Computed values

MoWCSi [P3m1, No. 156]
functional: r2SCAN
N(E) within ~0.2 eV of EF: 0.314 states/eV per atom
average vF: 4.616 10⁵ m/s

β-nickel monoaluminide
functional: PBE
N(E) within ~0.2 eV of EF: 0.428 states/eV per atom
average vF: 7.203 10⁵ m/s
Hill-averaged shear modulus GH: 71.16 GPa
Young's modulus (Voigt–Reuss–Hill average): 186.1 GPa
single-crystal elastic constant C11: 205.2 GPa
single-crystal elastic constant C12: 138.7 GPa
experimental value: shear modulus 76 GPa, Young's modulus 206 GPa (B2), C11 212 GPa, C12 143.2 GPa (B2)

CdSnSe2 [P4/mmm, No. 123], +2.4% strain along [001], no Poisson relaxation
functional: r2SCAN
remark: doubtful: the differences between the cells may be largely numerical noise or rounding
N(E) within ~0.2 eV of EF: 0.177 states/eV per atom

PbPd2Sc2 [P4/mbm, No. 127]
functional: LDA (VWN)
N(E) within ~0.2 eV of EF: 0.577 states/eV per atom

WC-type niobium(III) nitride, keeping the WN lattice
functional: PBE
N(E) within ~0.2 eV of EF: 0.097 states/eV per atom

gamma′-tetranickel nitride, +0.5% equibiaxial strain in (110)
functional: LDA (VWN)
N(E) within ~0.2 eV of EF: 1.585 states/eV per atom
near-EF spin polarization: -39.75 %
maximum site-projected spin moment: 0.591 μ_B

molybdenum diboride [P63/mmc, No. 194]
functional: PBE
N(E) within ~0.2 eV of EF: 0.213 states/eV per atom

RuCuAl4 [P4/mmm], +6.75% shear strain between [100] and [001]
functional: PBEsol
N(E) within ~0.2 eV of EF: 0.343 states/eV per atom
strain-induced change in total energy: 10.58 meV per atom
shear stress σs: 3.160 GPa

bcc elemental ruthenium
functional: PBE
N(E) within ~0.2 eV of EF: 1.882 states/eV per atom
average vF: 3.800 10⁵ m/s

tetragonal CsO2 [I4/mmm], +2% biaxial strain in the (001) plane
functional: LDA
N(E) within ~0.2 eV of EF: 2.102 states/eV per atom
average vF: 1.055 10⁵ m/s
strain-induced change in total energy: 3.939 meV per atom
mean in-plane normal stress in the tension-positive convention: 1.391 GPa

La2IrAuSi2 [Imm2], +3% uniaxial strain along [100], other dimensions held
functional: optB88-vdW
N(E) within ~0.2 eV of EF: 0.660 states/eV per atom

Al3CuRu4Nb2 [Amm2, No. 38]
functional: rSCAN
N(E) within ~0.2 eV of EF: 0.497 states/eV per atom